Calculated properties

| Crystal | Space group | Case | Functional | Cell volume per atom [Å³ per atom] | experiment |
|---|---|---|---|---|---|
| SeOF2 | P21/m | at 4 GPa | r2SCAN+D3(BJ) | 13 | SeOF2 (Pca21) at ambient pressure: volume = 16.44 Å³/atom (diffraction) |
| CsKAuP | #11 | - | optB88-vdW | 31 | - |
| Ag2CdI4 | I-42m | -1.2% biaxial strain in the (100) plane | DFT-PBEsol | 36 | - |
| KAgAsCl6 | #5 | - | SevenNet-l3i5 (machine-learned potential) | 30 | - |
| NiIn6 | #123 | - | SevenNet-0 (machine-learned potential) | 24 | - |
| Hf4AlP | I422 | - | DFT-r2SCAN | 19 | - |
| Rb2HgSnTe4 | #121 | - | PET-OMAD-S (machine-learned potential) | 45 | - |
| BeCd3Te3S | Cm | - | DFT-r2SCAN | 29 | - |
| Pb2GeSi2 | #166 | - | DFT-PBEsol | 27 | - |
| Cs3F2Cl | P-3m1 | - | DFT-r2SCAN | 32 | - |
| ordered Cd0.5Mg0.5S | #123 | - | PBEsol+SOC | 19 | - |
| Ti2Mo2N3 | #139 | - | DFT (LDA) | 10 | - |
| Mo3SSe4Te | #8 | ε_biax = -2.4% in the (100) plane | PET-OMat-S+D3(BJ) (machine-learned potential) | 20 | - |
| Sc3TiZn4 | P4/mmm | - | DFT-r2SCAN | 18 | - |
| Au2AgZn | #123 | P = 16 GPa | DFT-HSE06 | 15 | - |
| γ-Si3N4 | #227 | - | DFT-PBEsol | 8 | Si3N4 (P63/m): volume = 10.39 Å³/atom (200 K, diffraction) |
| Ag4SnSb | #123 | ε_biax = +1.5% in the (110) plane | DFT (LDA) | 19 | - |
| TiMoGeC3 | P3m1 | - | MS-B86bl | 13 | - |
| Al2In2NPAs2 | #38 | - | DFT-r2SCAN | 21 | - |
| ordered Ta2Mo0.5W0.5 | #65 | - | r2SCAN+SOC | 17 | - |
| LiCa4Al3N6 | #229 | - | DFT-PBEsol | 16 | - |
| HfZrSi | #194 | - | DFT-PBEsol | 18 | - |
| Sc3Al2GaN6 | P3m1 | - | r2SCAN+D3(BJ) | 12 | - |
| BaSrGa2Ge2 | P4mm | - | SevenNet-0 (machine-learned potential) | 28 | - |